## CaSrGe2O6 (space group Pmma, No. 51), (2,2) superlattice
PBEsol results
E_f: -2.30 eV atom⁻¹

## AlNiCoTa (space group R-3m, No. 166), (2,2) superlattice
PBEsol results
longitudinal wave velocity of the polycrystalline aggregate: 5.343 km s⁻¹
polycrystalline shear wave velocity: 2.485 km s⁻¹
θD from the mean sound velocity: 355.8 K

## Pd2AlCu (space group P4/mmm), 1 + 1 superlattice
MS2 results
average volume per atom: 13.5 Å^3/atom

## TaSe2, two-dimensional crystal, bilayer, 180° twist, Se on top of Se
r2SCAN+rVV10 results
density of states N(E) averaged over approximately EF ± 0.2 eV: 0.545 states/eV per atom

## wurtzite CdS (space group P63mc)
Stillinger-Weber (force field) results
bulk modulus B0: 61 GPa
measured: bulk modulus = 60.7 GPa

## wolframite-type MoMnO4 (space group P2/c, No. 13)
SCAN results
remark: not the ground state
maximum spin magnetic moment on a single atom: 4.386 μ_B

## AlMgYLa (space group P4mm, No. 99)
TASK results
density of states N(E) averaged over approximately EF ± 0.4 eV: 0.518 states/eV per atom

## Cu2Co8NbTa (space group P-4m2, No. 115), (1,1) superlattice
PBEsol results
reflectance R at λ = 589 nm: 60.41 %
index of refraction at 589 nm: 3.281
index of refraction at 193 nm: 0.985

## Zr6Al2BC (space group Fm-3m), 1 + 1 superlattice
HSE06 results
remark: doubtful: it includes the strain energy of another functional's geometry
E_f: -0.55 eV atom⁻¹

## Al2SbAs (space group Cmmm, No. 65), (3,3) superlattice
sX-LDA results
calculated energy gap: 1.19 eV

## K2ZnCdF6 (space group P4/mmm), 2 + 2 superlattice
BLYP+D3(BJ) results
remark: doubtful: it includes the strain energy of another functional's geometry
E_f: -2.71 eV atom⁻¹

## Al2PdNiTc2Ti2 (space group P-4m2, No. 115), (1,1) superlattice
r²SCAN results
ρ: 7.600 g/cm^3
average nearest-neighbor distance: 2.617 Å
unit-cell edge length a: 4.288 Å
unit-cell edge length c: 6.067 Å
average bond length from Pd to its 8 closest atoms: 2.644 Å
average bond length from Ni to its 8 closest atoms: 2.608 Å

## PbCo3Ca2 (space group R-3m, No. 166)
MACE-MPA-0 (machine-learned potential) results
bulk modulus B0: 67 GPa

## ZnNi2Fe2Ta (space group P-4m2, No. 115), (2,2) superlattice
MACE-MPA-0 (machine-learned potential) results
E_f: -0.13 eV atom⁻¹

## AgInS2 (space group R-3m)
HSE06 results
E_f: -0.47 eV atom⁻¹

## AuAg2 (space group P-3m1, No. 164)
HSE06 results
calculated energy gap: 0.00 eV